mBEEF predicts that orthorhombic indium vanadate (external pressure of 5 GPa) has a volume of 13.0 Å³ per atom. In the lab, InVO4 (Cmcm) at ambient pressure shows a volume of 13.53 Å³/atom (diffraction).